Calculated properties

| Crystal | Symmetry | System | Functional | Remark | Result | expt. |
|---|---|---|---|---|---|---|
| c-BN | - | +4.5% shear deformation between [110] and [001] | DFT (PBEsol) | - | lowest optical phonon at the zone centre (negative if imaginary) 984.8 cm⁻¹ | - |
| BaCuLiO₄Sr | Pmmm | - | DFT (PBEsol) | - | longitudinal speed of sound in a polycrystal 5.378 km/s; transverse speed of sound in a polycrystal 2.895 km/s; elastic Debye temperature 400.5 K | - |
| fluorite-type Cl₂Sr | Fm3̄m | - | r²SCAN+D3(BJ) | without LO-TO splitting | top optical phonon 188 cm⁻¹ | - |
| CoLa | R3̄m | - | hybrid DFT (HSE06) | - | volume 25.3 Å³ per atom | - |
| As₂Nb | C2/m | (001) in-plane biaxial strain of +1.5%, no out-of-plane cell relaxation | PET-OMat-S+D3(BJ) (machine-learned potential) | - | lowest optical phonon at the zone centre (negative if imaginary) 121.4 cm⁻¹ | - |
| ReV | Pm3̄m | - | DFT (r2SCAN) | - | volume 13.8 Å³ per atom | - |
| InV₃ | Pm3̄n | fixed Ta₃In cell | DFT (r2SCAN) | - | mean distance to the nearest neighbour 2.728 Å; mean distance from the V site to its 14 nearest neighbours 3.079 Å | - |
| AsHfNb | P4/nmm | - | PET-OMAD-S (machine-learned potential) | doubtful: the cell is unstable against strain in DFT | elastic constant C44 53.19 GPa; Poisson's ratio (Hill average) 0.384 | - |
| AlGaInSb₃ | Cm | - | MACE-MPA-0 (machine-learned potential) | - | volume 31.8 Å³ per atom | - |
| vacancy-ordered double perovskite Cl₆Cs₂Pb | - | - | DFT (r2SCAN) | - | energy of formation -1.60 eV per atom | - |
| PtS₃TeZr | P3m1 | - | r²SCAN+rVV10+SOC | - | density of states within about 0.2 eV of the Fermi level 0.179 states/eV per atom | - |
| AgC₂K | P4/mmm | ε_biax = -0.75% in the (110) plane | PET-OMat-S (machine-learned potential) | - | lowest optical phonon at the zone centre (negative if imaginary) 68.30 cm⁻¹ | - |
| α-MoTe₂ | - | [11̄00] axis strained uniaxially by +1.5% | rev-vdW-DF2 | - | volume 25.9 Å³ per atom | unstrained MoTe2 (P63/mmc): volume 24.96 Å³/atom (diffraction) |
| AgN₂NaO₆ | R3̄ | - | DFT (PBEsol) | - | shear modulus (Hill average) 11.63 GPa; Young's modulus (Hill average) 31.54 GPa; highest zone-centre vibration of the computed cell 1363 cm⁻¹; energy of mixing from NaNO3 and AgNO3 in the R-3c structure -1.027 meV/atom; Poisson's ratio (Hill average) 0.355; longitudinal speed of sound in a polycrystal 3.916 km/s | - |
| PtRuSc₂ | P4/mmm | (100) in-plane biaxial strain of +3%, no out-of-plane cell relaxation | hybrid DFT (HSE06) | - | energy relative to the unstrained cell 33.45 meV/atom; mean in-plane stress, positive in tension 9.951 GPa | - |
| BiI₃Zn₃ | Pm | - | DFT (r2SCAN) | - | lowest optical phonon at the zone centre (negative if imaginary) 26.17 cm⁻¹ | - |
| RbScSe2 | P-3m1 | - | PET-OMAD-S (machine-learned potential) | without LO-TO splitting | top optical phonon 274 cm⁻¹ | - |
| Cu₃Ge | Pm3̄m | - | DFT (r2SCAN) | - | energy of formation 0.03 eV per atom | - |
| CaK₂Te₄Zn₂ | C2/m | fixed K₂CaCd₂Te₄ cell | DFT (PBEsol) | doubtful | mean electronic relative permittivity 6.113; long-wavelength refractive index (mean over directions) 2.473 | - |
| C54 Si₂Ti | - | ε_biax = -0.8% in the (100) plane | HSEsol | - | density of states within about 0.2 eV of the Fermi level 0.277 states/eV per atom | - |
| Pt2AgGa | P4/mmm | - | PET-OMAD-S (machine-learned potential) | - | bulk modulus 178 GPa | - |
| MgO₄SnZn₂ | Pmm2 | - | vdW-DF2 | - | lowest optical phonon at the zone centre (negative if imaginary) 99.00 cm⁻¹ | - |
| CdIn₂O₆Zn₂ | R3m | 5 GPa | hybrid DFT (HSE06) | - | calculated band gap 2.13 eV | - |
| AlBaCuSi₂ | I4̄m2 | - | SG4 | - | lowest optical phonon at the zone centre (negative if imaginary) 51.54 cm⁻¹ | - |
| Cs₂HRbTe | P4/mmm | - | DFT (r2SCAN) | - | calculated smallest direct gap 2.497 eV | - |
| At₂HY | P6₃/mmc | - | HSE06+BSE | - | refractive index at 589 nm with excitons 2.764 | - |
| Au₂BaGa₂ | I4/mmm | - | DFT (r2SCAN) | - | density of states within about 0.2 eV of the Fermi level 0.531 states/eV per atom | - |
| Cr2S3Se | P3m1 | at 8 GPa | rVV10 | - | volume 15.5 Å³ per atom | - |
| AuBa₂BrO₂ | R3̄m | - | DFT (PBEsol) | - | static permittivity 9.0 | - |
| AsB₃InN₃ | P3m1 | - | DFT (r2SCAN) | - | density of states within about 0.2 eV of the Fermi level 0.154 states/eV per atom | - |
| Ge₄Pd₃PtTi₄ | P4̄3m | - | DFT (PBEsol) | - | birefringence (extraordinary less ordinary index) 0.000 | - |
| N₂TaZr | P6̄2m | - | PET-OMAD-S (machine-learned potential) | - | lowest optical phonon at the zone centre (negative if imaginary) 134.2 cm⁻¹ | - |